Li2CaTl [Fm-3m] was studied in DFT-r2SCAN, where its E_form equals -0.30 eV atom⁻¹. Within vdW-DF-cx, CaGe3HCl5 [P3m1] is found to have a cell volume per atom of 25.6 A^3/atom. BaHg2 [Imma] was studied in r2SCAN+rVV10, where its width of the spectral range with hyperbolic behavior equals 0.00 eV, its chroma equals 8, its CIELAB lightness equals 79, its a* equals 0.00, its CIE 1976 colour parameter b* equals 8 and its smallest principal value of ħω_p equals 3.06 eV. CoZr3 [Cmcm, orthorhombic] was studied in DFT-r2SCAN, where its highest magnetic moment on any atom equals 0.86 μB, its J_s equals 0.00 T, its unsigned degree of spin polarisation at E_F equals 0.0 % and its energy of the lowest non-ferromagnetic order relative to the ferromagnetic state equals -14 meV per magnetic atom. As measured, TlSbS2 (P-1) has a band gap of 1.56 eV (300 K, indirect, reflectivity). TlSbS2 [P2_1, monoclinic] was studied in DFT-r2SCAN, where its theoretical E_gap equals 1.59 eV. Na2GeBr4 [Fmm2, orthorhombic] was studied in r2SCAN+rVV10, where its highest piezoelectric coupling k² for thickness-longitudinal vibration equals 4.5 %, its maximum longitudinal piezoelectric strain coefficient equals 9.1 pC/N, its piezoelectric coefficient e_33 along the direction of its maximum equals 0.36 C/m2, its maximum effective transverse piezoelectric coefficient e31,f equals 0.11 C/m2, its largest g_33 over all crystal orientations equals 128.6 mV m/N and its max. harvester FoM e31,f²/ε equals 0.2 GPa. TcTi4 [I4/m, tetragonal] was studied in isotropic Eliashberg theory in r2SCAN, where its isotropic Eliashberg T_c (r2SCAN) equals 8.8 K. Within DFT-HSE06, TaNaO2 [P6_3/mmc, hexagonal] is found to have an E_form of -2.29 eV atom⁻¹. Ag3Pd2Lu4La3 [P4/mmm, tetragonal] was studied in a learned potential, which relaxed it where DFT didn't, where its MLFF-relaxed volume equals 24.17 A^3/atom, its formation energy after relaxation with a machine-learned potential only equals -0.444 eV atom⁻¹ and its energy above hull after MLIP-only relaxation equals 17 meV per atom. Cd3Ba2Sb4 [C222, orthorhombic] was studied in DFT-r2SCAN, where its width of the spectral range with hyperbolic behavior equals 0.00 eV, its chroma equals 4, its CIELAB lightness equals 74, its a* equals -4, its CIE 1976 colour parameter b* equals 0.00 and its smallest principal value of ħω_p equals 1.81 eV. LiSi2P3 [Cc, monoclinic] was studied in r2SCAN+rVV10, where its magnetic moment equals 0.00 Bohr magnetons per atom. Within DFT-r2SCAN, Pt2BaB2 [Cmcm, orthorhombic] is found to have a solar absorptivity of a planar surface of 65 %, a −ε′/ε″ (633 nm) of 0.00, a reflectance at 633 nm of 20 % and a T_vis (daylight, 10 nm thick film) of 68 %. Within DFT-HSE06, Hg2SCN [P-1, triclinic] is found to have a theoretical lowest direct bandgap of 1.61 eV. LiBi2O5 [C2/c] was studied in DFT-r2SCAN, where its density equals 7.41 g/cm3, its decomposition energy (negative if stable) equals 86 meV per atom, its crystal binding energy relative to isolated atoms equals 3.71 eV atom⁻¹ and its DOS at the Fermi level equals 0.16 per eV per atom. Measurements on CdI2 (phase not stated) find an electronic permittivity of 4.3 (along c, infrared reflectivity). Within DFT-r2SCAN, 2H-CdI2 [P-3m1] is found to have an optical dielectric constant of 4.50, a min ω_opt(Γ) of 52 cm-1, a highest optical phonon frequency for q → 0 including the nonanalytic term of 146 cm-1 and a lowest principal value of static ε_r of 4.53. ordered Mg0.75Cd0.25 [I4/mmm, tetragonal] was studied in r2SCAN, from the optical spectrum, where its plasma frequency of the Drude term equals 8.08 eV. Within DFT-r2SCAN, NbLuBa2O6 [Fm-3m, cubic] is found to have an optical dielectric constant of 4.54, a min ω_opt(Γ) of -28 cm-1 and a highest optical phonon frequency for q → 0 including the nonanalytic term of 805 cm-1. Within r2SCAN+rVV10, TaKCl6 [R-3, rhombohedral] is found to have a magnetic moment of 0.00 Bohr magnetons per atom. As measured, Rh2HoSi2 (I4/mmm) has a volume of 15.94 Å³/atom (diffraction). Rh2HoSi2 [I4/mmm, tetragonal] was studied in DFT-r2SCAN, where its cell volume per atom equals 16.1 A^3/atom. Within linear response in r2SCAN, PtBa2H6 [Fm-3m, cubic] is found to have a λ of 0.41. CsOH [Cmc2_1, orthorhombic] was studied in r2SCAN+rVV10, where its magnetic moment equals 0.00 Bohr magnetons per atom. BiCa2TlTe4 [Cmmm, orthorhombic] was studied in r2SCAN+rVV10, where its minimum optical vibrational frequency equals 38 cm-1 and its highest optical phonon frequency for q → 0 including the nonanalytic term equals 189 cm-1. Within r2SCAN+rVV10, Sr2Cd2As3 [C2/m] is found to have a magnetic moment of 0.00 Bohr magnetons per atom. Within DFT-r2SCAN, Au5KP2 [R3m, rhombohedral] is found to have a magnetic moment of 0.00 Bohr magnetons per atom.